Simulation summary

Li3ScTi4Co2Ni3Ge5 in P1 | Boltzmann transport at a constant relaxation time (r2SCAN's bands fitted to HSE06's, with spin-orbit coupling) | conductivity mass with 10²¹ holes per cm³ at 600 K 1.78 mₑ | Seebeck coefficient with 10²¹ holes per cm³ at 600 K from the bands alone 178 μV/K | ratio of the best axis's peak power factor with electrons at 600 K to the worst axis's at that doping 2.1 | ratio of the best axis's peak power factor with holes at 600 K to the worst axis's at that doping 1.3 | complexity factor with 10²¹ electrons per cm³ at 600 K 1.2 | complexity factor with 10²¹ holes per cm³ at 600 K 3.3
MoWTeSe3 in Pmn2_1, temperature: 600, bands: hse06, carriers: electrons, doping: 19 | AMSET without the carriers' screening of phonons (r2SCAN's bands fitted to HSE06's, with spin-orbit coupling) | Seebeck coefficient with 10¹⁹ electrons per cm³ at 600 K by AMSET -448 μV/K | peak power factor with electrons at 600 K by AMSET 62.8 μW/(cm K²) | peak power factor with electrons at 600 K by AMSET along the best axis 75.4 μW/(cm K²) | ratio of the best axis's peak power factor with electrons at 600 K by AMSET to the worst axis's at that doping 1.7 | peak figure of merit with electrons at 600 K for an assumed lattice 1.97
AlMo2Si3 in P3_112, spin-orbit: if heavy | isotropic Eliashberg theory in r2SCAN | superconducting temperature by isotropic Eliashberg theory in r2SCAN, with any correction for spin-orbit coupling 0.0 K
Al2GaCu3O6 in P-3m1, (01-12) surface | r²SCAN | ionization energy 4.8 eV
Ta3NpB4O16 in C222, (111) surface | r²SCAN | surface energy 0.8 J/m²
dinickel germanide (Ni2Ge) in P-62m, (0001) surface, no spin | r²SCAN | surface energy 1.6 J/m²
GaZnMg in P6_3mc | r²SCAN | volume 17 Å³ per atom
HfO2 in C2/m | r²SCAN | volume 14 Å³ per atom; vs experiment: HfO2 (P21/c): volume = 11.53 Å³/atom (diffraction)
InZn2PSe2 in Imm2 | DD-r2SCANH with spin-orbit coupling | theoretical band gap 2.2 eV
WZrO5 in P4/n | r2SCAN+U | electronic permittivity 4.56 | lowest optical vibration at Γ 69 cm⁻¹ | highest vibration at Γ, with the longitudinal shift 975 cm⁻¹ | lowest polar vibration 163 cm⁻¹ | static birefringence 1.79
GaSbS in Pnma | r2SCAN+rVV10 | magnetic moment 0.0 μB per atom
GeClF in Pnma, (201) surface | r²SCAN | surface energy 0.1 J/m²